[MACE-MPA-0 (machine-learned potential)] yttrium copper gallium oxide (YCu2GaO4) in P-3m1, on the lattice of ScCu2GaO4: elastic tensor component C44 = 4.63 GPa, VRH Poisson's ratio = 0.434
[HSE06] zinc telluride (ZnTe) in F-43m: calculated E_g = 2.1 eV; vs observed: band gap 2.28 eV (298 K)
[WC] VMoN2 in P-3m1, +3% biaxial strain in the (0001) plane: near-Fermi-level density of states (DOS, window half-width ≈ 0.2 eV) = 0.501 states/eV per atom, average band velocity magnitude at E_F = 4.534 10⁵ m/s, strain-induced change in total energy = 33.92 meV per atom, average of the two in-plane principal stresses (tension taken as positive) = 19.08 GPa
[PET-OMAD-S+D3(BJ) (machine-learned potential)] In3GaTeSe3 in P3m1: cell volume per atom = 28 Å^3/atom
[MACE-MPA-0 (machine-learned potential)] GeBi2Te4 in I-4m2 (remark: without LO-TO splitting): highest Γ-point phonon frequency = 106 cm^-1; vs observed: GeBi2Te4 (R-3m): highest zone-centre phonon 159.8 cm⁻¹ (single crystal, 4 K, Raman scattering)
[MACE-MPA-0 (machine-learned potential)] zirconium rhodium aluminum antimonide (Zr2Rh4AlSb) in R-3m, +2% biaxial strain in the (0001) plane: cell volume per atom = 17 Å^3/atom
[r2SCAN+rVV10] TaVO5 in Pm, at 4.5 GPa: directionally averaged hole effective mass (harmonic mean) = 1.828 mₑ
[MACE-MPA-0 (machine-learned potential)] neodymium zinc vanadium oxide (Nd2ZnVO6) in P4/mmm: cell volume per atom = 12 Å^3/atom